We ran HSE06 hybrid DFT on AgTlMnTe2 [F222] and found that its cell length a is 6.274 Å, its unit cell dimension b is 6.272 Å, its lattice parameter c is 15.14 Å, its density is 6.940 g/cc, its average nearest-neighbour interatomic distance is 3.010 Å and its minimum distance from Te to its nearest neighbors is 2.829 Å.
We ran r2SCAN meta-GGA on Pb2GeHgTe4 [Cmmm] and found that its cell length a is 8.842 Å, its unit cell dimension b is 12.78 Å, its lattice parameter c is 4.456 Å, its density is 7.901 g/cc and its average nearest-neighbour interatomic distance is 3.098 Å.
We ran r2SCAN+rVV10 on InB3N2P2 [Pmm2] and found that its cell length a is 3.064 Å, its unit cell dimension b is 6.691 Å, its lattice parameter c is 5.509 Å, its density is 3.488 g/cc, its average nearest-neighbour interatomic distance is 1.713 Å and its minimum distance from N to its nearest neighbors is 1.399 Å.
We ran HSE06 hybrid DFT on KNaPH [P3m1] (-1.5% uniaxial strain along [11-20]) and found that its cell length a is 4.979 Å, its lattice parameter c is 4.342 Å, its density is 1.694 g/cc, its average nearest-neighbour interatomic distance is 2.169 Å, its minimum distance from Na to its nearest neighbors is 2.853 Å and its maximum first-shell bond length around sodium is 2.874 Å.
When WPO4F [C2/c] (ε_biax = +2% in the (001) plane) is calculated with r2SCAN meta-GGA, the cell length a is 7.186 Å, the unit cell dimension b is 8.055 Å, the lattice parameter c is 7.369 Å, the density is 5.193 g/cc, the average nearest-neighbour interatomic distance is 1.668 Å and the minimum distance from W to its nearest neighbors is 1.998 Å.
We ran r2SCAN+rVV10 on Hf4SnSe6Te4 [P3m1] and found that its cell length a is 3.857 Å, its lattice parameter c is 32.39 Å, its density is 7.228 g/cc and its average nearest-neighbour interatomic distance is 2.737 Å.
When CrWB8 [Pmn21] (at 8 GPa) is calculated with r2SCAN meta-GGA, the cell length a is 2.893 Å, the unit cell dimension b is 11.16 Å, the lattice parameter c is 4.809 Å, the density is 6.894 g/cc, the average nearest-neighbour interatomic distance is 1.819 Å and the minimum distance from B to its nearest neighbors is 1.705 Å.
When CoPd4Zn [P4/mmm] (3 GPa) is calculated with DFT (PBEsol), the cell length a is 2.741 Å, the lattice parameter c is 10.74 Å, the density is 11.32 g/cc, the average nearest-neighbour interatomic distance is 2.575 Å, the minimum distance from Co to its nearest neighbors is 2.561 Å and the maximum first-shell bond length around cobalt is 2.741 Å.
When Zr8W [I4/mmm] is calculated with r2SCAN meta-GGA, the cell length a is 10.84 Å, the lattice parameter c is 3.404 Å, the density is 7.592 g/cc, the average nearest-neighbour interatomic distance is 2.969 Å, the minimum distance from Zr to its nearest neighbors is 2.887 Å and the maximum first-shell bond length around zirconium is 3.773 Å.
We ran r2SCAN meta-GGA on Mg4CuPdGe2 [P-6m2] and found that its cell length a is 4.333 Å, its lattice parameter c is 8.698 Å, its density is 4.844 g/cc, its average nearest-neighbour interatomic distance is 2.685 Å, its minimum distance from Pd to its nearest neighbors is 2.501 Å and its maximum first-shell bond length around palladium is 2.501 Å.
We ran r2SCAN meta-GGA on Pd2AuTl [P42/mmc] (4 GPa) and found that its cell length a is 6.682 Å, its lattice parameter c is 6.083 Å, its density is 15.02 g/cc, its average nearest-neighbour interatomic distance is 2.805 Å, its minimum distance from Au to its nearest neighbors is 2.800 Å and its maximum first-shell bond length around gold is 3.341 Å.
We ran r2SCAN meta-GGA on Fe9Al2Ga [P-3m1] and found that its cell length a is 5.152 Å, its lattice parameter c is 6.309 Å, its density is 7.171 g/cc and its average nearest-neighbour interatomic distance is 2.571 Å.
We ran r2SCAN meta-GGA on Pd2B [Pnnm] (uniaxially strained by -2.4% along [010]) and found that its cell length a is 4.803 Å, its unit cell dimension b is 5.010 Å, its lattice parameter c is 3.170 Å, its density is 9.739 g/cc, its average nearest-neighbour interatomic distance is 2.115 Å and its minimum distance from B to its nearest neighbors is 2.115 Å. Experimentally, Pd2B (Pnnm) has a = 4.692, b = 5.127, c = 3.11 Å (diffraction, on the paper's own axes). Experimentally, unstrained Pd2B (orthorhombic, Pnnm) has a density of 9.93 g/cm³ (theoretical density from lattice).
We ran DFT (PBEsol) on In2Ge2S7 [C2/m] (remark: doubtful) and found that its cell length a is 8.572 Å, its unit cell dimension b is 10.49 Å and its conventional unit-cell parameter β is 106.7 deg.
When Ca2CuGe2 [C2/m] (uniaxially strained by -1% along [100]) is calculated with r2SCAN meta-GGA, the cell length a is 10.46 Å, the unit cell dimension b is 4.362 Å, the lattice parameter c is 10.54 Å, the density is 4.540 g/cc, the average nearest-neighbour interatomic distance is 2.733 Å and the minimum distance from Ge to its nearest neighbors is 2.504 Å.
We ran r2SCAN meta-GGA on V6MnCo [Cmmm] and found that its cell length a is 5.806 Å, its unit cell dimension b is 17.41 Å, its lattice parameter c is 5.806 Å, its density is 7.120 g/cc, its average nearest-neighbour interatomic distance is 2.504 Å and its minimum distance from Co to its nearest neighbors is 2.520 Å.